Calculated properties

* Mg2SnZn3S3Se3 [P31m], (10-10) surface, 12.1 Å film: DFT-LDA ionization potential 5.1 eV
* inverse Heusler Mn₂CoAl (110), film 8.0 angstroms in thickness: SCAN largest spin moment on one atom 3.755 μB
* Zn4SeTe3 [P-4m2], neutral Se vacancy, 32-atom cell: DFT-LDA theoretical widest gap near the Fermi level 1.429 eV, theoretical gap between filled and empty levels 1.429 eV
* Cd₂AsBr [R3m, no. 160], two-dimensional (2D) nanosheet, 3-layer-thick film: DFT-LDA (remark: doubtful) work function 5.0 eV
* CoPdNiSi6 [Imm2]: MACE-MPA-0 (machine-learned potential) lowest optical phonon at the zone centre (negative if imaginary) 78.78 cm⁻¹
* L10 NiZn, neutral Ni-site vacancy (VNi), nickel-rich, 32 atoms/cell: GGA-PBE formation energy 1.0 eV
* Sb2SSeTe [R3m], sheet, 1 layer: HSE06 hybrid DFT theoretical smallest direct gap 1.346 eV
* Li₂ZnOSe [P4/mmm, no. 123], Mg on the Li site (MgLi), sublattice concentration 1/16: GGA-PBE lattice constant a 3.978 Å, lattice constant c 4.150 Å, mean distance from the doped site to its 2 nearest neighbours 1.993 Å, change in volume per atom 2.067 %
* Si₈C₇Ge [Pm, no. 6], N on the C site (NC) (site 1 of 7), 14.3% N-doped: GGA-PBE density of states within about 0.4 eV of the Fermi level 0.169 states/eV per atom
* MgAg₂Al [Fm3̄m, no. 225], Pd on the Ag site (PdAg), sublattice concentration 1/16: r2SCAN meta-GGA (remark: doubtful: it includes the strain energy of another functional's geometry) substitution energy -1.6 eV
* InGaSeTe [R3m, no. 160]: HSE06@PBE theoretical smallest direct gap 1.059 eV
* Y2ScAlO6 [R3], neutral O vacancy (next to 1 Al, 1 Sc and 2 Y), 40-atom cell: HSE06 hybrid DFT theoretical widest gap near the Fermi level 3.456 eV, theoretical gap between filled and empty levels 2.466 eV
* CoNiSi4 [C2/m], (100) surface, 6.2 Å film: GGA-PBEsol mean distance to the nearest neighbour 2.271 Å, distance between the film's outermost nuclei 4.419 Å, shortest distance between two atoms 2.247 Å
* V₄Zn₅ [I4/mmm, no. 139], In on the Zn site (In_Zn) (8-fold site), 10% In-doped: GGA-PBEsol (remark: doubtful: the average over energy may be far from the value at the Fermi level itself, and can even change the other way) density of states within about 0.4 eV of the Fermi level 0.609 states/eV per atom
* TaWMo (110) [Fmm2, no. 42], film 6.6 angstroms in thickness: EAM (force field) surface energy 2.6 J/m2
* W₅Mo₂ (100) [Fmmm, no. 69], film 7.9 angstroms in thickness: GGA-PBE work function 4.2 eV
* LaSbO₄ [Pbcn, no. 60]: MACE-MPA-0+D3(BJ) (machine-learned potential) (remark: without LO-TO splitting) highest zone-center phonon 686 cm-1
* monoclinic ZrO₂ (010), film 10.5 angstroms in thickness: SevenNet-l3i5 (machine-learned potential) surface energy 2.0 J/m2 [experiment: ZrO2 (monoclinic, P21/c): mean surface energy = 2.9 J/m² (surface enthalpy, hydrated surface, averaged over facets, calorimetry on nanoparticles)]
* argutite (GeO₂), neutral O-site vacancy (VO), 24-atom supercell: PBE+D3(BJ) theoretical widest gap near the Fermi level 1.119 eV, theoretical gap between filled and empty levels 1.119 eV [experiment: undoped GeO2 (rutile, P42/mnm): band gap = 4.68 eV (10 K, optical absorption)]
* InAlO₃ [R32, no. 155]: GGA-PBEsol theoretical band gap 2.5 eV
* SnGeSi2O8 [Imm2]: SevenNet-0 (machine-learned potential) volume 10 Å³/atom
* Ti2WMoSi4 [Pmm2], V substituting for Ti (next to 4 Mo, 6 Si and 2 Ti), 1 in 8: r2SCAN meta-GGA (remark: doubtful: it includes the strain energy of another functional's geometry) substitution energy 0.6 eV
* BAs, neutral As-on-B antisite defect (AsB) in a sheet, 32-atom supercell: GGA-PBEsol (remark: doubtful) ionization potential 5.3 eV
* Li₂RhPtGa₄ (101̄0) [R3̄m, no. 166], film 5.0 angstroms in thickness: r2SCAN meta-GGA density of states within about 0.2 eV of the Fermi level 0.379 states/eV per atom